{"compound": "SbTaBr8", "space_group": "P2/m", "method": "PBE+D3(BJ)", "density ρ [g cm⁻³]": 4.982, "average distance from each atom to its closest neighbor [Å]": 2.563, "unit-cell edge length a [Å]": 6.161, "b [Å]": 7.597, "unit-cell parameter c [Å]": 6.719, "lattice angle β of the conventional cell [deg]": 93.36}
{"compound": "RbLiTa2O6", "space_group": "Fm-3m", "system": "at 5 GPa", "method": "PET-OMat-S (machine-learned potential)", "volume [Å^3/atom]": 12.6}
{"compound": "Ta6CN5", "space_group": "P2/m", "system": "at 1.5 GPa", "method": "DFT (PBEsol)", "unit-cell edge length a [Å]": 5.360, "b [Å]": 3.110, "unit-cell parameter c [Å]": 7.568, "density ρ [g cm⁻³]": 15.37, "average distance from each atom to its closest neighbor [Å]": 2.171, "minimum first-shell distance around N [Å]": 2.175}
{"compound": "diamond-cubic germanium", "expt.": "bulk modulus 76.8 GPa", "method": "r2SCAN meta-GGA", "bulk modulus B [GPa]": 73}
{"compound": "Mg4S2SeTe", "space_group": "Imma", "system": "Imma order with 62% unlike pairs", "method": "DFT (PBE)", "remark": "doubtful: it includes the strain energy of another functional's geometry", "energy difference ΔE with respect to the Cmmm ordered configuration [meV atom⁻¹]": -18.93}
{"compound": "FePt", "space_group": "R-3m", "system": "spins ferromagnetic", "expt.": "FePt (P4/mmm): volume 13.70 Å³/atom (diffraction)", "method": "DFT (PBEsol)", "volume [Å^3/atom]": 13.5}
{"compound": "Mo2GeSi3", "space_group": "Amm2", "system": "on the lattice of Ta2GeSi3", "method": "DFT (PBEsol)", "DOS near EF (about ±0.2 eV) [states/eV per atom]": 0.146}
{"compound": "orthorhombic tungsten semicarbide", "method": "DFT (PBE)", "DOS near EF (about ±0.4 eV) [states/eV per atom]": 0.472}